PBE run on α-Zr in P63/mmc finished: mean atomic volume = 23.3 Å³/atom [measured: volume 23.28 Å³/atom (diffraction)]
PBE run on TaNbAsP in Imm2, uniaxial strain ∥ [100]: +2% finished: strain energy per atom = 4.499 meV per atom, stress along the uniaxial loading direction (positive for tension) = 4.403 GPa
PBE run on Hf2Ni3Si4 in Cmce, +2% biaxial strain in the (001) plane finished: cell length a = 5.295 Å, b = 13.95 Å, lattice parameter c = 6.785 Å, mass per unit volume = 8.551 g cm⁻³, ⟨d_NN⟩ = 2.434 Å, minimum distance from Si to its nearest neighbors = 2.317 Å
r²SCAN run on zinc-blende SnGe finished: mean atomic volume = 28.8 Å³/atom